{"compound": "tetragonal Ta₅Si₃", "system": "antimony on the silicon site (9-fold site), 16.7% Sb doping", "method": "PBEsol", "density of states within about 0.4 eV of the Fermi level [states/eV per atom]": 0.438}
{"compound": "TaWS₂Se₂", "space_group": "P6̄m2", "system": "neutral vacancy on the tantalum sublattice, 24-atom host supercell", "method": "PBEsol", "remark": "doubtful", "density of states within about 0.4 eV of the Fermi level [states/eV per atom]": 0.219}
{"compound": "SrBaNb₂O₆", "space_group": "Fm3̄m", "system": "neutral strontium interstitial, 30-atom host supercell", "method": "PBE", "density of states within about 0.4 eV of the Fermi level [states/eV per atom]": 0.273}
{"compound": "Ge₃Si₂C", "space_group": "Cm", "method": "PBE", "density of states within about 0.4 eV of the Fermi level [states/eV per atom]": 0.094}
{"compound": "MoN", "space_group": "P6₃/mmc", "system": "tin on the molybdenum site (site 2 of 2), 25% Sn doping", "method": "PBEsol", "density of states within about 0.4 eV of the Fermi level [states/eV per atom]": 0.305}
{"compound": "Ta3NbC4", "space_group": "Cmmm", "system": "P substituting for C (next to 1 Nb and 5 Ta), 1 in 16", "method": "rSCAN", "density of states within about 0.4 eV of the Fermi level [states/eV per atom]": 0.311}
{"compound": "Sc₂In", "space_group": "P6₃/mmc", "system": "neutral vacancy on the scandium sublattice (14-fold site), 36-atom host supercell", "method": "PBE", "density of states within about 0.4 eV of the Fermi level [states/eV per atom]": 1.096}
{"compound": "YScFe₄", "space_group": "F4̄3m", "system": "neutral vacancy on the iron sublattice, 24-atom host supercell", "method": "LDA", "density of states within about 0.4 eV of the Fermi level [states/eV per atom]": 1.073, "spin polarisation near the Fermi level [%]": -16.60, "net spin moment of the cell [μB]": 19.25, "largest spin moment on one atom [μB]": 1.583}
{"compound": "fcc Al", "measured": "plasma energy = 14.8 eV, product of resistivity and mean free path = 7.6 10⁻¹⁶ Ω m² (single crystal, by Fuchs' model, residual resistivity against thickness)", "method": "PBE", "density of states within about 0.4 eV of the Fermi level [states/eV per atom]": 0.423, "Drude plasma energy (mean over directions) [eV]": 12.47, "resistivity times mean free path, ρλ (mean over directions) [10⁻¹⁶ Ω m²]": 5.026}
{"compound": "BiInAsSb", "space_group": "R3m", "method": "r2SCAN", "density of states within about 0.4 eV of the Fermi level [states/eV per atom]": 0.569}
{"compound": "CoCuSn₂", "space_group": "P3̄m1", "system": "neutral antisite tin on the copper sublattice, 36-atom host supercell", "method": "PBEsol", "density of states within about 0.4 eV of the Fermi level [states/eV per atom]": 0.582}
{"compound": "FeB-type HfSi", "system": "neutral interstitial boron, 32-atom host supercell", "method": "PBEsol", "density of states within about 0.4 eV of the Fermi level [states/eV per atom]": 0.315}
{"compound": "Ta₂Mo₂C₃", "space_group": "Cm", "method": "r2SCAN", "density of states within about 0.4 eV of the Fermi level [states/eV per atom]": 0.476}
{"compound": "NiCu₂Au", "space_group": "P2/m", "system": "lithium on the gold site, 25% Li doping", "method": "LDA", "density of states within about 0.4 eV of the Fermi level [states/eV per atom]": 0.588}
{"compound": "Nb₃CN₂", "space_group": "P6̄m2", "system": "neutral vacancy on the nitrogen sublattice, 24-atom host supercell", "method": "r2SCAN", "density of states within about 0.4 eV of the Fermi level [states/eV per atom]": 0.334}
{"compound": "Pt₄Bi₅P₃", "space_group": "R3", "method": "PBE", "density of states within about 0.4 eV of the Fermi level [states/eV per atom]": 0.340, "energy of mixing from PtP2 and PtBi2 in the Pa-3 structure [meV/atom]": 151.7}
{"compound": "KCu₄Se₃", "space_group": "P4/mmm", "system": "hafnium on the potassium site, on 1 of 4 sublattice sites", "method": "optB88-vdW", "density of states within about 0.4 eV of the Fermi level [states/eV per atom]": 0.257}
{"compound": "TaSiC2", "space_group": "P3m1", "system": "Ga substituting for Si (site 2 of 3), 1 in 12", "method": "PBE", "density of states within about 0.4 eV of the Fermi level [states/eV per atom]": 0.227}
{"compound": "HfTa3WC5", "space_group": "Cm", "method": "PBE", "density of states within about 0.4 eV of the Fermi level [states/eV per atom]": 0.324}
{"compound": "shandite Co₃Sn₂S₂", "measured": "ordered moment = 0.28 μB (rhombohedral shandite, single crystal, for Co, 8 K, elastic neutron scattering)", "method": "PBEsol", "density of states within about 0.4 eV of the Fermi level [states/eV per atom]": 0.529, "spin polarisation near the Fermi level [%]": 18.07, "largest spin moment on one atom [μB]": 0.324}
{"compound": "PtNiGe₂", "space_group": "Pmn2₁", "method": "rev-vdW-DF2", "density of states within about 0.4 eV of the Fermi level [states/eV per atom]": 0.343}
{"compound": "cubic Laves phase NbCo₂", "system": "zirconium on the niobium site, on 1 of 8 sublattice sites", "method": "optB88-vdW", "density of states within about 0.4 eV of the Fermi level [states/eV per atom]": 1.551, "net spin moment of the cell [μB]": 0.035, "largest spin moment on one atom [μB]": 0.002}
{"compound": "NbW₂MoS₈", "space_group": "Pmm2", "method": "PBE+D3(BJ)", "density of states within about 0.4 eV of the Fermi level [states/eV per atom]": 0.229}
{"compound": "Sc₄Al₃Ru", "space_group": "Im3̄m", "method": "PBE", "remark": "doubtful", "density of states within about 0.4 eV of the Fermi level [states/eV per atom]": 0.456}
{"compound": "Hf₂ZrTi₂N₅", "space_group": "Imm2", "system": "carbon on the nitrogen site (site 4 of 5), 20% C doping", "method": "MS2", "density of states within about 0.4 eV of the Fermi level [states/eV per atom]": 0.338}
{"compound": "TiTaTe4", "space_group": "P-3m1", "method": "rev-vdW-DF2", "density of states within about 0.4 eV of the Fermi level [states/eV per atom]": 0.565}
{"compound": "Pt₆Au₅Zn", "space_group": "P6̄m2", "system": "silver on the gold site (site 2 of 3), 20% Ag doping", "method": "MS2", "density of states within about 0.4 eV of the Fermi level [states/eV per atom]": 0.490}
{"compound": "epsilon-TaN", "space_group": "P6̄2m", "system": "neutral interstitial oxygen, 36-atom host supercell", "method": "PBE", "density of states within about 0.4 eV of the Fermi level [states/eV per atom]": 0.103}
{"compound": "CrAs", "space_group": "Pnma", "measured": "ordered moment = 1.7 μB (orthorhombic MnP-type, powder, for Cr, neutron diffraction)", "method": "LDA", "density of states within about 0.4 eV of the Fermi level [states/eV per atom]": 0.585, "spin polarisation near the Fermi level [%]": 8.80, "largest spin moment on one atom [μB]": 2.723}
{"compound": "Ti2TaMoC4", "space_group": "Cm", "method": "r2SCAN", "density of states within about 0.4 eV of the Fermi level [states/eV per atom]": 0.341}
{"compound": "TaNbS4", "space_group": "P2/m", "method": "r2SCAN+D3(BJ)", "density of states within about 0.4 eV of the Fermi level [states/eV per atom]": 0.485, "highest zone-centre vibration of the computed cell [cm⁻¹]": 390.0, "energy of mixing from TaS2 and NbS2 in the P-3m1 structure [meV/atom]": -3.265}
{"compound": "Zr₃Ti₂N₅", "space_group": "R3̄m", "method": "WC", "density of states within about 0.4 eV of the Fermi level [states/eV per atom]": 0.375}